DFT results

monoclinic TiMoReS6 (Cm, monoclinic), at 4.5 GPa | LDA | density of states N(E) averaged over approximately E_F ± 0.2 eV 0.201 states/eV per atom
H2As2ZrO6 (P-3m1), on the lattice of H2P2ZrO6 | LDA | lowest Γ-point phonon frequency excluding acoustic modes (imaginary reported as negative) -160.2 cm⁻¹
monoclinic Tl2PdHgCl6 (C2/m, monoclinic), +1.5% shear, axes [001] and [010] | r2SCAN | average nearest-neighbour interatomic distance 2.488 Å | minimum distance from Hg to its nearest neighbors 2.319 Å | maximum first-shell bond length around mercury 2.319 Å
triclinic HfNbSn2S4Se4 (P-1, triclinic) | r2SCAN | density of states N(E) averaged over approximately E_F ± 0.4 eV 0.233 states/eV per atom
tetragonal TiMo5Ir2 (P-4m2, tetragonal) | PBEsol | density of states N(E) averaged over approximately E_F ± 0.2 eV 1.013 states/eV per atom | isotropic shear modulus μ (Hill approximation) 119.0 GPa | VRH Young's modulus 313.5 GPa | elastic constant C11 524.6 GPa | elastic constant C12 172.7 GPa | elastic constant C13 165.3 GPa
Y2CSe (P63/mmc) | PET-OMAD-S (machine-learned potential) | lowest Γ-point phonon frequency excluding acoustic modes (imaginary reported as negative) 68.56 cm⁻¹
hexagonal KZnP (P6_3/mmc, hexagonal), lattice parameters set to RbZnP values | r2SCAN (remark: without LO-TO splitting) | highest Γ-point phonon frequency 312 cm⁻¹
tetragonal Mg2CdZnO4 (P-4m2, tetragonal) | HSE06 (remark: doubtful: it includes the strain energy of another functional's geometry) | formation energy from the elements -2.0 eV per atom
triclinic Li2CdSiSeS2Te (P1, triclinic) | PBEsol | orientationally averaged electronic relative permittivity ε_r,∞ 5.961 | directionally averaged long-wavelength refractive index 2.442
Fe6MnPdB4 (Amm2) | PBEsol | theoretical band-gap energy 0.0 eV
rhombohedral aluminum trifluoride | PET-OMAD-S (machine-learned potential) | elastic constant C44 64.41 GPa | maximum zone-centre vibrational frequency of the computational cell 686.3 cm⁻¹ | polycrystalline Poisson's ratio ν (Hill average) -0.022 | longitudinal sound velocity v_l (polycrystalline) 5.996 km/s | transverse sound velocity v_t of the polycrystalline aggregate 4.284 km/s | Θ_D (elastic) 617.3 K
tetragonal VTiSi (I4/mmm, tetragonal) | HSE06 | lowest Γ-point phonon frequency excluding acoustic modes (imaginary reported as negative) 126.8 cm⁻¹
orthorhombic CsLi2Sb (Amm2, orthorhombic) | LMBJ | electron band mass 0.35 m0
triclinic Si4S7O (P1, triclinic) | r2SCAN (remark: without LO-TO splitting) | highest Γ-point phonon frequency 997 cm⁻¹
Ti5Ru3 (P4/mmm) | r2SCAN (remark: without LO-TO splitting) | highest Γ-point phonon frequency 345 cm⁻¹
monoclinic In4Al3P6Sb (Cm, monoclinic), +4.5% shear, axes [001] and [010] | r2SCAN (remark: without LO-TO splitting) | highest Γ-point phonon frequency 430 cm⁻¹
tetragonal WNb2Si2 (P4/mbm, tetragonal) | SOGGA11 | density of states N(E) averaged over approximately E_F ± 0.2 eV 0.568 states/eV per atom
tetragonal Ca2H2BrI (P4mm, tetragonal) | HSE06 | lowest Γ-point phonon frequency excluding acoustic modes (imaginary reported as negative) 58.82 cm⁻¹
monoclinic Na2LiFe3O6 (C2/m, monoclinic) | optPBE-vdW | mean atomic volume 10 Å3/atom
monoclinic Cs2PbBr4 (C2/m, monoclinic), (010)-plane biaxial strain: -2% | HSE06 | theoretical direct band gap 3.826 eV
Na4AgCl5 (R-3m) | r2SCAN | ε(0) 6
rhombohedral AlSiS (R-3m, rhombohedral), at 2 GPa | r²SCAN+D3(BJ) (remark: without LO-TO splitting) | highest Γ-point phonon frequency 541 cm⁻¹
monoclinic Au2AsPSe8 (C2, monoclinic) | HSE06 | theoretical band-gap energy 1.1 eV
tetragonal WIr (I4_1/amd, tetragonal) | LDA | density of states N(E) averaged over approximately E_F ± 0.2 eV 0.767 states/eV per atom | ⟨v_F⟩ 5.115 10⁵ m/s
tetragonal TaPt2 (I4/mmm, tetragonal) | WC | density of states N(E) averaged over approximately E_F ± 0.2 eV 0.414 states/eV per atom | ⟨v_F⟩ 5.120 10⁵ m/s
orthorhombic YGa (Cmcm, orthorhombic) | LDA | density of states N(E) averaged over approximately E_F ± 0.2 eV 0.874 states/eV per atom
monoclinic BaSr2CaTe4 (P2/m, monoclinic) | r2SCAN | ε(0) 12
CoFePt2 (I-4m2) | AM05 (remark: not the ground state) | density of states N(E) averaged over approximately E_F ± 0.2 eV 1.448 states/eV per atom | ⟨v_F⟩ 2.106 10⁵ m/s | near-E_F spin polarization 14.33 % | maximum local spin moment 2.853 μB
rock-salt strontia, (001)-plane biaxial strain: -1.6% | LDA | mean atomic volume 16 Å3/atom; vs measured: unstrained SrO (Fm-3m): volume = 17.19 Å³/atom (298 K, diffraction)
orthorhombic ScZr3 (Pmm2, orthorhombic) | PBEsol | isotropic shear modulus μ (Hill approximation) 44.89 GPa | VRH Young's modulus 115.2 GPa | Drude ħω_p (rms average over x, y and z) 3.023 eV | direction-averaged ρλ 21.11 10⁻¹⁶ Ω m² | polycrystalline Poisson's ratio ν (Hill average) 0.283 | longitudinal sound velocity v_l (polycrystalline) 5.029 km/s
tetragonal TaNb3Cr8 (P-4m2, tetragonal) | MS-PBEl | formation energy from the elements 0.1 eV per atom
ZrPt2S2Te4 (P3m1), +2.25% biaxial strain in the (0001) plane, other dimensions held | HISS | density of states N(E) averaged over approximately E_F ± 0.2 eV 0.249 states/eV per atom